Formula & Symmetry & System & Method & Remark & Result & experiment \\
\hline
SnSi4C & P3m1 & +1.6% biaxial strain in the (0001) plane, other dimensions held & r2SCAN & - & average nearest-neighbor distance ⟨d_NN⟩ 2.205 angstrom; shortest Si–neighbor distance in the first coordination shell 1.911 angstrom; distance from Si to its farthest first-shell neighbor 2.586 angstrom & - \\
ZrS2 & - & ultrathin sheet & r2SCAN & - & VBM depth below vacuum 6.80 eV & - \\
IrO2 & P42/mnm & -0.75% biaxial strain in the (001) plane & PBEsol & - & a-axis lattice constant 4.450 angstrom; lattice parameter c 3.180 angstrom; density ρ 11.82 g/cm^3; average nearest-neighbor distance ⟨d_NN⟩ 1.950 angstrom; shortest Ir–neighbor distance in the first coordination shell 1.950 angstrom; distance from Ir to its farthest first-shell neighbor 1.991 angstrom & unstrained IrO2 (rutile, P42/mnm): a = 4.49, c = 3.14 Å; unstrained IrO2 (tetragonal, P42/mnm): density = 11.7 g/cm³ (298 K) \\
tetragonal HfO2 & P42/nmc, no. 137 & - & PBE & - & calculated energy gap 4.68 eV & HfO2 (phase not stated): band gap = 5.8 eV (approximate value) \\
full-Heusler MnNi2Sb & - & - & PBEsol & - & net spin moment 0.96 μ_B/atom & saturation moment per atom = 0.805 μB (low-temperature magnetization) \\
orthorhombic MnFe2Pd3Ni6 & Pmm2, no. 25 & - & PET-OMat-S (machine-learned potential) & - & formation energy per atom -0.09 eV atom⁻¹ & - \\
cuprite-type Ag2O & - & - & PBEsol & - & elastic tensor component C11 89.38 GPa; elastic tensor component C12 87.21 GPa; elastic tensor component C44 -2.11 GPa & - \\
trigonal ordered Mg0.5Zn0.5O & P3m1, no. 156 & uniaxial strain ε = -1.5% along [11-20] & PBE0 & - & calculated minimum direct energy gap 4.192 eV & Mg0.5Zn0.5O (alloy, P63mc): band gap = 4.5 eV (film) \\
orthorhombic ZnSiO3 & Ibam, no. 72 & uniaxial strain ε = -1% along [010] & SevenNet-0 (machine-learned potential) & doubtful & strain energy per atom 0.163 meV per atom; σ (uniaxial, tension positive) -0.345 GPa & - \\
monoclinic CoPt3Ge4 & Pm, no. 6 & -0.8% (010) biaxial strain & PBE & - & N(E) within ~0.2 eV of E_F 0.363 states/eV per atom; strain energy per atom 1.201 meV per atom; average in-plane normal stress (+ tensile, − compressive) -1.469 GPa & - \\
orthorhombic YScGaN3 & Imm2, no. 44 & - & PET-OMat-S+D3(BJ) (machine-learned potential) & - & mean atomic volume 11.9 Å³/atom & - \\
GeZrN2 & R-3m & - & PBE0 & - & calculated minimum direct energy gap 2.465 eV & - \\
orthorhombic W2O3Te3 & Cmm2, no. 35 & - & PET-MAD-S 1.6 (machine-learned potential) & doubtful: it relaxed to a cell whose proportions differ from the given one's by over 8% & G_Hill 10.37 GPa; Young's modulus E in the Hill approximation 25.95 GPa & - \\
cubic perovskite RbFeF3 & - & - & LDA & not the ground state & net spin moment 0.00 μ_B/atom & RbFeF3 (phase not stated): saturation moment per atom = 0.103 μB (1.46 K, weak spontaneous moment) \\
antifluorite K2Se & Fm-3m, no. 225 & - & r2SCAN & - & density ρ 2.300 g/cm^3; average nearest-neighbor distance ⟨d_NN⟩ 3.328 angstrom; a-axis lattice constant 7.685 angstrom; mean distance d_avg of the 4 nearest atoms from the K site 3.328 angstrom & density = 2.29 g/cm³ (cubic, 298 K), a = 7.675 Å (C1) \\
cubic HgTe & F-43m, no. 216 & - & Stillinger-Weber (force field) & - & mean atomic volume 33.7 Å³/atom & volume = 34.01 Å³/atom (diffraction) \\
tetragonal Ni3Hg2Ga & P4/mmm, no. 123 & uniaxial strain ε = +1.5% along [110] & PET-OMat-S (machine-learned potential) & - & mean atomic volume 14.6 Å³/atom & - \\
trigonal Cd2ZnTe3 & P3m1, no. 156 & - & GW (G0W0 from PBE) & - & calculated energy gap 1.43 eV & - \\
tetragonal Mn2AuIn & P4/mmm, no. 123 & +2% (110) biaxial strain & MACE-MPA-0 (machine-learned potential) & - & strain energy per atom 6.579 meV per atom; average in-plane normal stress (+ tensile, − compressive) 2.893 GPa & - \\
orthorhombic WReSe3Te & Imm2, no. 44 & - & r²SCAN+rVV10 & - & largest local spin magnetic moment μ_spin 0.926 μB & - \\
Zr4In2CN & P-3m1 & - & PBEsol & - & N(E) within ~0.2 eV of E_F 0.349 states/eV per atom & - \\
Cu6AuSn & P4/mmm & - & PBE & - & density ρ 10.21 g/cm^3; average nearest-neighbor distance ⟨d_NN⟩ 2.697 angstrom; a-axis lattice constant 3.867 angstrom; lattice parameter c 7.580 angstrom; mean distance d_avg of the 12 nearest atoms from the Au site 2.702 angstrom & - \\
monoclinic Ce3ZrO8 & C2/m, no. 12 & +1.5% (100) biaxial strain & HSE06 & - & calculated energy gap 3.62 eV & - \\
orthorhombic ZnSnO2 & Imma, no. 74 & - & PBEsol & - & calculated energy gap 1.32 eV & - \\